Computed values

YScIn$_{2}$N$_{4}$ in P4mm, tetragonal, -1% biaxial strain in the (001) plane | r2SCAN | volume per atom 12.7 Å³/atom
ordered Sn$_{0.25}$Si$_{0.75}$ in Pmmn, orthorhombic | r2SCAN | volume per atom 23.4 Å³/atom
scandia in P6$_{3}$/mmc, hexagonal | HSE06 | volume per atom 12.2 Å³/atom; vs lab value: Sc2O3 (Ia-3): volume = 11.92 Å³/atom (diffraction)
cinnabar-type mercury(II) oxide, +4.5% biaxial strain in the (11-20) plane | HSE06+D3(BJ) | volume per atom 17.3 Å³/atom; vs lab value: unstrained HgO (Imm2): volume = 16.13 Å³/atom (diffraction)
2H-germanium, -3% uniaxial strain along [1-100] | PBEsol | volume per atom 22.4 Å³/atom; vs lab value: unstrained Ge (Fd-3m): volume = 22.63 Å³/atom (diffraction)
CaAu$_{2}$AgZn$_{2}$ in P-3m1, trigonal, -1% biaxial strain in the (0001) plane | HSE06 | volume per atom 19.4 Å³/atom
LaTa$_{2}$Ru$_{3}$ in P4/mmm, tetragonal | PET-OMat-S (machine-learned potential) | volume per atom 18.2 Å³/atom
AlB$_{4}$N$_{3}$P$_{2}$ in Imm2, orthorhombic | GFN1-xTB (tight binding) | volume per atom 9.6 Å³/atom
NbVMo$_{2}$ in P4/mmm, tetragonal | MACE-MPA-0 (machine-learned potential) | volume per atom 15.8 Å³/atom
potassium hexafluoroosmate(V) in R-3, rhombohedral | vdW-DF-cx | volume per atom 15.5 Å³/atom; vs lab value: volume = 15.14 Å³/atom (diffraction)
SrMgLa$_{2}$ in Pmm2, orthorhombic | MS0 | volume per atom 36.7 Å³/atom
ordered Si$_{0.75}$Ge$_{0.25}$ in Fm-3m, cubic | r2SCAN | volume per atom 15.5 Å³/atom